At the vdW-DF-cx level, In$_{4}$BAsSb$_{4}$ (#160) shows a formation enthalpy of 0.15 eV atom⁻¹.
According to GGA-PBEsol, Ga$_{2}$AlP$_{2}$As (#156) has an average volume per atom of 21.0 A^3/atom.
At the GGA-PBEsol level, AuNiPdSn (P3m1) (+2.4% biaxial strain in the (11-20) plane) shows a (11-20) out-of-plane strain of -4.274 %.
At the MACE-MPA-0+D3(BJ) (machine-learned potential) level, NaLiS2 (P3m1) shows an isotropic aggregate V$_{S}$ of 2.484 km/s and a Debye temperature from elastic wave velocities of 313.6 K.
At the GGA-PBE level, HfZrSi$_{2}$O$_{8}$ (#35) (in the unit cell of HfZrTi$_{2}$O$_{8}$) shows an average nearest-neighbour interatomic distance of 1.879 Å and an average distance from the Si site to its 6 nearest neighbors of 1.926 Å.
At the GGA-PBE level, LuPb$_{2}$NbO$_{6}$ (#123) shows an average volume per atom of 14.7 A^3/atom.
According to vdW-DF-cx, InGa$_{3}$Se$_{3}$S (#156) ((0001) biaxial strain, ε$_{∥}$ = +2%, ε$_{⊥}$ = 0) (remark: doubtful: the gap is so narrow that the bands may be inverted) has an average electron effective mass of 0.09 m₀.
At the PET-MAD-S 1.6 (machine-learned potential) level, Pb$_{2}$ZrTiO$_{6}$ (#99) (uniaxial [110] strain of -3%) shows an energy difference ΔE with respect to the unstrained lattice of 6.317 meV atom⁻¹ and a uniaxial stress σ (positive in tension) of -4.722 GPa.
At the GGA-PBE level, K$_{3}$TaSb$_{2}$O$_{9}$ (#164) shows a computed minimum direct band gap of 0.456 eV.
At the GGA-PBE level, PbSrHf$_{2}$O$_{6}$ (#38) (remark: doubtful) shows a m$_{h}$* (harmonic average over directions) of 1.529 m₀.
At the DFT-LDA level, SnPtS4 (P-3m1) shows a bulk modulus B of 59 GPa.
According to GGA-PBE, BaCaTi$_{2}$O$_{6}$ (#99) ((001)-plane biaxial strain: -1.5%) (remark: doubtful) has a m$_{h}$* (harmonic average over directions) of 1.575 m₀.
According to GGA-PBEsol, MnIr$_{2}$NiAl$_{4}$ (#65) has a net spin moment of 0.13 μ_B/atom.
At the GGA-PBE level, TaNbN2 (C2) (-1.2% uniaxial strain along [100]) shows a longest center-to-vertex distance in the N coordination polyhedron of 2.273 Å and a ⟨ε$_{⊥}$⟩ of 0.258 %.
According to GGA-PBE, zinc blende FeN (remark: doubtful) has an average volume per atom of 9.6 A^3/atom. Experimentally, FeN (F-43m) has a volume of 9.99 Å³/atom (diffraction).
At the GW (G0W0 from LDA) level, beta-GaN shows a computed band-gap energy of 3.05 eV. Experimentally, GaN (F-43m) has a band gap of 3.3 eV (zincblende, 0 K, direct).